At the DFT (r2SCAN) level, SnReSe4 (P2/m) shows a net spin moment of 0.23 μ_B/atom.
At the DFT (PBE) level, La2Co2Pt4P3 (I4_1/amd) shows a net spin moment of 0.00 μ_B/atom.
At the rev-vdW-DF2 level, ZnFeSe2 (P-4m2) (cell parameters taken from MnFeSe2) shows a net spin moment of 0.66 μ_B/atom.
According to DFT (PBEsol), Co2AgCu3 (Pm) (on the lattice of Pt2AgCu3) has a net spin moment of 0.56 μ_B/atom.
At the PW91 level, copper(I) chromite (C2/m) ((001) plane strained biaxially by +1%, remaining dimensions unchanged) shows a net spin moment of 0.00 μ_B/atom.
At the PBE+U level, BiFeO3 (R3m) (at 12 GPa) (remark: doubtful) shows a net spin moment of 1.00 μ_B/atom. Experimentally, BiFeO3 (perovskite) has a saturation moment per atom of 0.01 μB (in a saturating field, 5 K, weak ferromagnetism of canted antiferromagnet, epitaxial film, SQUID magnetometry).
According to DFT (PBE), Zr6Co8Ni8Ga7 (Fm-3m) has a net spin moment of 0.00 μ_B/atom.
According to DFT (PBE), cubic perovskite potassium trifluoronickelate (Pm-3m) (ε_biax = -1.5% in the (001) plane) has a net spin moment of 0.00 μ_B/atom.
At the PBE+U level, EuRe4B4 (P4_2/n) shows a net spin moment of 0.78 μ_B/atom.
According to B3LYP, CoZnTe2 (P-4m2) has a net spin moment of 0.00 μ_B/atom.
According to DFT (r2SCAN), a 2D form of ordered VS0.5Se1.5 has a net spin moment of 0.33 μ_B/atom.
At the DFT (PBEsol) level, CoFe (R-3m) shows a net spin moment of 2.01 μ_B/atom. When Fe0.5Co0.5 (Pm-3m) is measured, the saturation moment per atom is 2.42 μB (magnetization).